## ZnTe (F-43m), +0.8% biaxial strain in the (001) plane
PBEsol results
cell volume per atom: 28.1 Å3/atom
observed: unstrained ZnTe (F-43m): volume 28.08 Å³/atom (diffraction)

## HgPt$_2$Te$_3$ (P$\bar{3}$m1), biaxial ε$_∥$ = -1%, (0001) plane
r²SCAN results
cell volume per atom: 25.2 Å3/atom

## Nb3PtSi4 (Pm)
MACE-MPA-0 (machine-learned potential) results
cell volume per atom: 15.2 Å3/atom

## PbGe5C6 (P3m1)
PET-MAD-S 1.6 (machine-learned potential) results
cell volume per atom: 12.9 Å3/atom